Computed values

PBE gives Cu2GaPd [F-43m, No. 216] a volume of 14 Å³ per atom. r²SCAN+rVV10 gives InO2Sc [R-3m, No. 166] a volume of 14 Å³ per atom. r²SCAN+rVV10 gives BrClS3 [Pc, No. 7] a volume of 27 Å³ per atom. r²SCAN predicts that CsGaO2 [Imma, No. 74] has a volume of 21 Å³ per atom. r²SCAN predicts that ThPd2Tl [Fm-3m] has a volume of 21 Å³ per atom. r²SCAN predicts that potassium metagermanate (K2GeO3) [Cmc2_1, No. 36] has a volume of 18 Å³ per atom. r²SCAN+rVV10 predicts that CsHgSbSe3 [Cmc2_1, No. 36] has a volume of 32 Å³ per atom. r²SCAN predicts that AgCa2Rh [Fm-3m, No. 225] has a volume of 22 Å³ per atom. r²SCAN+rVV10 gives InTeTl [R-3m, No. 166] a volume of 32 Å³ per atom. r²SCAN+rVV10 gives Rb2SrCl4 [I4/mmm] a volume of 29 Å³ per atom. r²SCAN predicts that Ca4In3Si [Im-3m] has a volume of 27 Å³ per atom. When KHoS2 (R-3m) is measured, the volume is 25.39 Å³/atom (303 K, diffraction). r²SCAN+rVV10 gives KHoS2 [R-3m] a volume of 25 Å³ per atom.